crystal & space group & system & experimental value & theory & remark & result \\
\hline
orthorhombic CaV3Sb4 & Fmmm, #69 & - & - & PBEsol & - & mean atomic volume 19.8 Å³ per atom \\
orthorhombic Y3Ni2Si3(041) surface & Cmcm, #63 & spin-unpolarized & - & r2SCAN & - & WF 3.08 eV \\
monoclinic CoNb4S4(110) surface & C2/m, #12 & - & - & r2SCAN & - & γ_surf 1.22 J/m² \\
triclinic Rb2Bi6O3S6Cl2 & P-1, #2 & - & - & HSE06 & - & theoretical VBM–CBM gap 1.37 eV \\
La2TiVO6 & P21/c & - & - & r2SCAN & - & E_form -3.43 eV per atom \\
TeSeO4 & Ima2 & - & TeSeO4 (P1): volume = 15.14 Å³/atom (diffraction) & r2SCAN & - & mean atomic volume 15.7 Å³ per atom \\
cubic Li3TeF & Pm-3m, #221 & - & - & r2SCAN & - & shear modulus 33 GPa; E-modulus 78 GPa \\
trigonal ordered WTe0.5SeS0.5(0001) surface & P3m1, #156 & - & - & r2SCAN+rVV10 & - & γ_surf 0.21 J/m² \\
cubic Gd7Rh17 & P-43m, #215 & - & - & r2SCAN & - & magnetic moment per atom 1.98 μ_B/atom \\
Ti2GeO6 & Pbcn & - & - & r2SCAN & - & magnetic moment per atom 0.00 μ_B/atom \\
Re2GaAlSi2 & P4mm & (101) surface & - & r2SCAN & may be polar & γ_surf 2.54 J/m² \\
hexagonal In2Zr8N9 & P-6m2, #187 & - & - & r2SCAN & - & bulk modulus B 155 GPa \\
cubic FeTh8Ru7Te8 & F-43m, #216 & - & - & r2SCAN+rVV10 & - & calculated density 10.35 g/cc; signed distance to the hull of all other phases (positive above) 163 meV/atom; crystal binding energy relative to isolated atoms 5.88 eV per atom \\
triclinic Se5S & P1, #1 & - & - & r2SCAN+rVV10 & - & bulk modulus B 15 GPa \\
tetragonal YNiGa3Ge(101) surface & I4mm, #107 & spin-unpolarized & - & r2SCAN & - & γ_surf 1.03 J/m² \\
rhombohedral Zr3Au2C2 & R-3m, #166 & - & - & r2SCAN & - & calculated density 10.09 g/cc; crystal binding energy relative to isolated atoms 6.41 eV per atom; total DOS at the Fermi energy 0.27 per eV per atom \\
tetragonal NbSiSb & P4/nmm, #129 & - & - & r2SCAN & - & calculated density 7.35 g/cc; signed distance to the hull of all other phases (positive above) -28 meV/atom; crystal binding energy relative to isolated atoms 5.01 eV per atom; total DOS at the Fermi energy 0.16 per eV per atom \\
monoclinic CsHg2AuSi2Te6(001) surface & P2/c, #13 & - & - & r2SCAN+rVV10 & - & γ_surf 0.17 J/m² \\
cubic Ni4CuGa3 & Im-3m, #229 & - & - & r2SCAN & - & calculated density 9.07 g/cc; signed distance to the hull of all other phases (positive above) 36 meV/atom; crystal binding energy relative to isolated atoms 4.16 eV per atom; total DOS at the Fermi energy 0.53 per eV per atom \\
MgZnSiO4 & I212121 & - & - & HSE06 & - & theoretical VBM–CBM gap 5.38 eV \\
triclinic CuSeO4(001) surface & P-1, #2 & - & - & r2SCAN+U+rVV10 & - & ionization potential (IP) 8.27 eV \\
cubic Mn6Sn2C & Fm-3m, #225 & - & - & r2SCAN & - & magnetic moment per atom 0.00 μ_B/atom \\
orthorhombic LaTh2Ni(010) surface & Pnma, #62 & - & - & r2SCAN & - & CH4 adsorption energy ΔE_ads in the molecular state from r2SCAN -0.10 eV \\
Ca3(PO4)2 & P21/c & - & - & DD-r2SCANH & - & theoretical VBM–CBM gap 9.06 eV \\